DFT results

Compound; Symmetry; System; Functional; Remark; Result; measured
tetragonal Sn2SSe; P4/mmm; -; PET-OMat-S (machine-learned potential); -; atomic volume 26.4 Å³/atom; -
CsTe2O6; R-3m; -; r2SCAN+D4; -; atomic volume 15.7 Å³/atom; volume = 15.51 Å³/atom (110 K, diffraction)
zinc-blende GaAs; F-43m; -; DFT (PBE); -; atomic volume 23.8 Å³/atom; volume = 22.59 Å³/atom (diffraction)
monoclinic ScSbSe2Te; P2/m; -; DFT-LDA; -; formation energy from the elements -0.87 eV atom⁻¹; -
CdZnS2; P3m1; +2% biaxial strain in the (0001) plane, other dimensions held; Stillinger-Weber (force field); -; "ΔE vs. the undeformed cell 10.29 meV atom⁻¹; average of the two in-plane principal stresses (tension taken as positive) 3.593 GPa"; -
C15 ZrW2; -; +1.2% uniaxial strain along [111]; PET-MAD-S 1.6 (machine-learned potential); -; "ΔE vs. the undeformed cell 2.312 meV atom⁻¹; σ (uniaxial, tension positive) 3.264 GPa"; -
orthorhombic HfZrGe2N4; Pmm2; -; MACE-MPA-0 (machine-learned potential); -; atomic volume 12.9 Å³/atom; -
cubic LiRuZn2; Fm-3m; -; DFT (PBE); -; bulk modulus B0 108 GPa; -
hexagonal Zr2CO; P6_3/mmc; -; SevenNet-0 (machine-learned potential); -; formation energy from the elements -1.71 eV atom⁻¹; -
orthorhombic In3P2As; Imm2; -; GFN1-xTB (tight binding); -; ΘD (elastic) 227.5 K; -
trigonal Ag2BaMgP2O8; P-3m1; -; DFT (PBEsol); -; formation energy from the elements -2.17 eV atom⁻¹; -
15R-SiC; R3m; +1% biaxial strain in the (0001) plane; MEAM (force field); -; atomic volume 10.5 Å³/atom; unstrained SiC (P3m1): volume = 10.34 Å³/atom (diffraction)
L12 TaRh3; -; -; DFT-LDA; -; atomic volume 14.0 Å³/atom; volume = 14.38 Å³/atom (diffraction)
Mg5Zn2O7; I4/mmm; +1.2% uniaxial strain along [001]; rigid-ion Morse (force field); -; "ΔE vs. the undeformed cell 0.965 meV atom⁻¹; σ (uniaxial, tension positive) 2.687 GPa"; -
orthorhombic SnSiO4; Cmmm; -; GW (G0W0@PBE); -; calculated band-gap energy 3.61 eV; -
trigonal NbWSe2Te2; P3m1; -; DFT-LDA; -; density of states within about 0.2 eV of the Fermi energy 0.572 states/eV per atom; -
Zn2SSe; P3m1; -; CHGNet 0.3.0+D3(BJ) (machine-learned potential); -; wavenumber of the lowest-lying optical phonon at the Brillouin zone centre (negative if imaginary) 20.05 cm^-1; -
L12 La3In; Pm-3m; +2% biaxial strain in the (110) plane; r2SCAN meta-GGA; -; atomic volume 33.5 Å³/atom; unstrained La3In (Pm-3m): volume = 32.88 Å³/atom (diffraction)
θ-TaN; P-6m2; -; DFT (PBE); without LO-TO splitting; highest Γ-point phonon frequency 532 cm^-1; -
SnSSe; -; sheet, +2.4% biaxial strain in its plane; DFT (PBEsol); doubtful; ionization energy 6.27 eV; -
tetragonal PtCoNi6; P4/mmm; -; r2SCAN meta-GGA; doubtful: it includes the strain energy of another functional's geometry; formation energy from the elements -0.04 eV atom⁻¹; -
tetragonal TaVS5; I4mm; -; DFT (PBEsol); -; "cell parameter a 6.257 angstrom; cell length c 11.10 angstrom; volumetric mass density 2.997 g/cm^3; average nearest-neighbour interatomic distance 2.214 angstrom; minimum first-shell coordination distance d_min of S 2.165 angstrom; d_max from S to its first coordination shell 2.338 angstrom"; -
tetragonal SrCaTi2O6; I-42m; +1% uniaxial strain along [110], other dimensions held; CHGNet 0.3.0 (machine-learned potential); -; "ΔE vs. the undeformed cell 0.648 meV atom⁻¹; σ (uniaxial, tension positive) 2.352 GPa"; -
orthorhombic BN; Fmm2; +1.2% uniaxial strain along [100]; r2SCAN+rVV10; -; atomic volume 8.9 Å³/atom; unstrained BN (F-43m): volume = 5.91 Å³/atom (diffraction)